FeB-type titanium monosilicide in No. 62, (001)-oriented surface, 5.0 Å thick film; DFT-PBEsol; electron work function: 4.35 eV
NiSi2 in Fm-3m, (111) surface, 12.6 Å film; DFT (LDA); electron work function: 4.78 eV [experiment: NiSi2 (Fm-3m): work function = 5.03 eV]
BiSb3Te6, neutral Sb-on-Te antisite (site 3 of 6) in a sheet, 20-atom cell; BLYP; electron work function: 4.64 eV
IrCu in No. 123, (110)-oriented surface, 3.8 Å thick film; DFT (r2SCAN); electron work function: 5.22 eV
TiPtSiGe in Pmn21, (100) surface, 5.4 Å film; DFT-PBEsol; electron work function: 4.58 eV
trigonal tellurium in No. 152, (101̄1)-oriented surface, 11.6 Å thick film; hybrid DFT (HSE06); electron work function: 5.30 eV [experiment: Te (P3121): work function = 4.8 eV (photoelectric)]
NbWS₂Se₂, substitutional arsenic on the selenium site (As_Se) (next to 2 Nb and 1 W) in a sheet, +1.6% in-plane biaxial strain, 25% As doping; DFT-PBEsol (remark: doubtful); electron work function: 5.62 eV
NiSi in Pmmn, (010) surface, 13.1 Å film; DFT-PBEsol; electron work function: 4.90 eV [experiment: NiSi (Pnma): work function = 4.82 eV]
TiMoC in No. 156, (112̄0)-oriented surface, 7.5 Å thick film; DFT-PBE; electron work function: 3.53 eV
Zn₂NCl in No. 156, two-dimensional (2D) nanosheet, layer count 3; DFT (LDA) (remark: doubtful); electron work function: 3.78 eV
K₅Ba₂Sb₃, thin film exposing the (100) face, thickness ≈ 9 Å, indices referred to the ordered cell, Rb substituted for the outermost K; HSE06+D3(BJ)-ATM (remark: doubtful: this k-mesh is coarse for a metal); electron work function: 2.43 eV
TiNbRu₂ in No. 123, (110)-oriented surface, 4.3 Å thick film; DFT (r2SCAN); electron work function: 4.35 eV
Mo, (110) film, about 9 Å thick, with Fe for the outermost Mo; DFT-PBEsol; electron work function: 4.39 eV
Nb₂CN in No. 44, (100)-oriented surface, 7.4 Å thick film; DFT (r2SCAN); electron work function: 4.03 eV
Ru₂CoNi₃Al₆ in No. 65, (010)-oriented surface, 18.7 Å thick film; DFT-PBE; electron work function: 4.84 eV
copper (Cu), thin film exposing the (111) face, t ≈ 10 Å, outermost Cu atoms replaced with Ni; DFT (r2SCAN) (remark: doubtful); electron work function: 4.84 eV
Hf2Au, (001) film, about 12 Å thick, with Zr for the outermost Hf; DFT-PBE; electron work function: 4.07 eV
germanium monoarsenide (GeAs), substitutional aluminum on the germanium site (Al_Ge) (site 3 of 3) in a sheet, 5.56% Al-doped; DFT (r2SCAN); electron work function: 5.65 eV
Pt₂Ni₃Cu, thin film exposing the (001) face, ~12 Å slab cut parallel to the {101} planes of the tetragonal parent structure; RPBE (remark: doubtful); electron work function: 5.21 eV
MoSi2-type TaNi₂, (001)-oriented surface, 7.8 Å thick film; DFT-PBEsol; electron work function: 5.13 eV
BiSbSe₂Te, substitutional iodine on the tellurium site (I_Te) in a sheet, 25% I-doped; HSE03 (remark: doubtful); electron work function: 4.47 eV
pyrite-type ruthenium oxide, (001)-oriented surface, 4.8 Å thick film; DFT-PBEsol; electron work function: 5.18 eV [experiment: RuO2 (tetragonal, P42/mnm): work function = 5.2 eV]
CuIn4 in Ccce, (110) surface, 5.4 Å film; DFT-PBEsol; electron work function: 4.19 eV
O3-sodium cobalt oxide, (112̄0)-oriented surface, 4.4 Å thick film; DFT-PBE; electron work function: 3.48 eV
TaVH in No. 8, (010)-oriented surface, 8.0 Å thick film; DFT-PBEsol; electron work function: 3.80 eV
dhcp Co in P63/mmc, (0001) surface, 18.2 Å film; rVV10; electron work function: 5.20 eV [experiment: Co (hcp, P63/mmc): work function = 5.1 eV ((0001) face, 300 K, photoemission)]
Fe₅CoNi₂ in No. 35, (010)-oriented surface, 3.8 Å thick film; DFT-PBEsol; electron work function: 4.89 eV
Nb₂SnS in No. 44, (010)-oriented surface, 5.3 Å thick film; DFT-PBEsol; electron work function: 4.28 eV
InCu₂Sb in No. 187, (112̄0)-oriented surface, 8.4 Å thick film; AM05; electron work function: 4.33 eV
diiron arsenide (Fe₂As) in No. 129, (001)-oriented surface, 17.3 Å thick film; DFT-PBEsol; electron work function: 3.96 eV
Cu₃Sn in No. 194, (0001)-oriented surface, 4.3 Å thick film; DFT-PBEsol; electron work function: 4.48 eV
FeNiB₂ in No. 31, (010)-oriented surface, 10.4 Å thick film; DFT-PBE (remark: doubtful); electron work function: 4.44 eV